{"formula": "ordered W0.5Mo0.5Ni", "sg": "Pmm2, orthorhombic", "case": "(100) plane strained biaxially by +1.6%, remaining dimensions unchanged", "xc": "LDA", "electronic density of states near the Fermi level (within about 0.2 eV) [states/eV per atom]": 0.866}
{"formula": "L12 PdAu3", "sg": "Pm-3m, cubic", "xc": "PBEsol", "electronic density of states near the Fermi level (within about 0.2 eV) [states/eV per atom]": 0.341, "average electron speed at the Fermi level [10⁵ m/s]": 7.992}
{"formula": "As1 Ga4 N3", "sg": "Pmm2, orthorhombic", "case": "applied [010]–[100] shear of +1.5%", "xc": "PBEsol+D3", "electronic density of states near the Fermi level (within about 0.2 eV) [states/eV per atom]": 0.087}
{"formula": "rocksalt titanium mononitride", "sg": "Fm-3m, cubic", "xc": "PBEsol+SOC", "electronic density of states near the Fermi level (within about 0.2 eV) [states/eV per atom]": 0.400, "average electron speed at the Fermi level [10⁵ m/s]": 7.358}
{"formula": "Fe1 Ni1", "sg": "Pm-3m, cubic", "xc": "LDA", "electronic density of states near the Fermi level (within about 0.2 eV) [states/eV per atom]": 1.695, "average electron speed at the Fermi level [10⁵ m/s]": 2.263, "spin polarization near the Fermi level [%]": -82.58, "largest atomic spin magnetic moment [μ_B]": 2.665, "measured": "Fe0.5Ni0.5 (alloy, Fm-3m): ordered moment 2.54 μB (single crystal, for Fe, 300 K, disordered, neutron scattering)"}
{"formula": "In3 S1 Te2", "sg": "P-3m1, trigonal", "case": "+0.75% (0001) biaxial strain", "xc": "r2SCAN", "electronic density of states near the Fermi level (within about 0.2 eV) [states/eV per atom]": 0.422, "strain energy Es [meV per atom]": 0.651, "mean in-plane normal stress in the tension-positive convention [GPa]": 0.507}
{"formula": "B3 N4 Sc1", "sg": "Imm2, orthorhombic", "xc": "PBE+D3(BJ)", "electronic density of states near the Fermi level (within about 0.2 eV) [states/eV per atom]": 0.190}
{"formula": "ordered Ge0.25Si0.75C", "sg": "Cm, monoclinic", "case": "+1% (001) biaxial strain", "xc": "PBE", "electronic density of states near the Fermi level (within about 0.2 eV) [states/eV per atom]": 0.157, "strain energy Es [meV per atom]": 2.277, "mean in-plane normal stress in the tension-positive convention [GPa]": 3.238}
{"formula": "Na1 Pb1", "sg": "P4/mmm, tetragonal", "xc": "PBEsol", "electronic density of states near the Fermi level (within about 0.2 eV) [states/eV per atom]": 0.456, "average electron speed at the Fermi level [10⁵ m/s]": 10.52}
{"formula": "Co2 Fe1 Pd1", "sg": "I4/mmm, tetragonal", "case": "+1.2% (001) biaxial strain", "xc": "PBEsol", "electronic density of states near the Fermi level (within about 0.2 eV) [states/eV per atom]": 0.977, "average electron speed at the Fermi level [10⁵ m/s]": 3.253, "spin polarization near the Fermi level [%]": -70.34, "largest atomic spin magnetic moment [μ_B]": 2.775, "strain energy Es [meV per atom]": 2.825, "mean in-plane normal stress in the tension-positive convention [GPa]": 3.019}
{"formula": "WN (tungsten mononitride)", "sg": "P63mc, hexagonal", "xc": "LDA", "electronic density of states near the Fermi level (within about 0.2 eV) [states/eV per atom]": 0.654, "average electron speed at the Fermi level [10⁵ m/s]": 4.095}
{"formula": "Re2SSe3", "sg": "P3m1", "xc": "PBE+D3(BJ)", "electronic density of states near the Fermi level (within about 0.2 eV) [states/eV per atom]": 0.717}
{"formula": "Al2 Ga1 Ni2", "sg": "P3m1, trigonal", "xc": "PBE", "electronic density of states near the Fermi level (within about 0.2 eV) [states/eV per atom]": 0.265}
{"formula": "Nb1 W1", "sg": "Cmmm, orthorhombic", "xc": "PBE", "electronic density of states near the Fermi level (within about 0.2 eV) [states/eV per atom]": 0.645, "ΔE (vs. Cmme phase) [meV per atom]": -11.13}
{"formula": "Al1 Cu1", "sg": "Pm-3m, cubic", "xc": "AM05", "electronic density of states near the Fermi level (within about 0.2 eV) [states/eV per atom]": 0.315}
{"formula": "In1 Ni6 Sn1", "sg": "P4/mmm, tetragonal", "xc": "BLYP", "remark": "doubtful", "electronic density of states near the Fermi level (within about 0.2 eV) [states/eV per atom]": 0.941}
{"formula": "N1 Zr2", "sg": "P42/mnm, tetragonal", "case": "+3.6% strain along [001], no Poisson relaxation", "xc": "r2SCAN", "electronic density of states near the Fermi level (within about 0.2 eV) [states/eV per atom]": 0.470, "strain energy Es [meV per atom]": 22.77, "uniaxial stress (tension positive) [GPa]": 12.18}
{"formula": "Fe2 Pd3 Pt3", "sg": "P4mm, tetragonal", "case": "-1.5% (001) biaxial strain", "xc": "PBE", "electronic density of states near the Fermi level (within about 0.2 eV) [states/eV per atom]": 1.026, "spin polarization near the Fermi level [%]": -40.31, "largest atomic spin magnetic moment [μ_B]": 3.269, "strain energy Es [meV per atom]": 5.136, "mean in-plane normal stress in the tension-positive convention [GPa]": -3.778}
{"formula": "Hf2 N5 V3", "sg": "I4/mmm, tetragonal", "case": "lattice parameters set to Hf2Zr3N5 values", "xc": "LDA", "electronic density of states near the Fermi level (within about 0.2 eV) [states/eV per atom]": 0.850}
{"formula": "Sn3Ge2C", "sg": "P3m1", "xc": "revPBE", "electronic density of states near the Fermi level (within about 0.2 eV) [states/eV per atom]": 0.315}
{"formula": "As1 V1 Zn1", "sg": "C2, monoclinic", "xc": "PBE", "electronic density of states near the Fermi level (within about 0.2 eV) [states/eV per atom]": 0.787}
{"formula": "Co3 La2", "sg": "Cmce, orthorhombic", "xc": "PBE", "electronic density of states near the Fermi level (within about 0.2 eV) [states/eV per atom]": 0.954, "spin polarization near the Fermi level [%]": -27.07, "largest atomic spin magnetic moment [μ_B]": 0.914, "measured": "ordered moment 0.35 μB (powder, for Co, neutron diffraction)"}
{"formula": "MnP-type FeP", "sg": "Pnma", "xc": "LDA", "remark": "doubtful", "electronic density of states near the Fermi level (within about 0.2 eV) [states/eV per atom]": 0.273}
{"formula": "In1 Ni2 Sb1", "sg": "Pmma, orthorhombic", "case": "+2% strain along [001], no Poisson relaxation", "xc": "PBE", "electronic density of states near the Fermi level (within about 0.2 eV) [states/eV per atom]": 0.477, "strain energy Es [meV per atom]": 3.297, "uniaxial stress (tension positive) [GPa]": 2.925}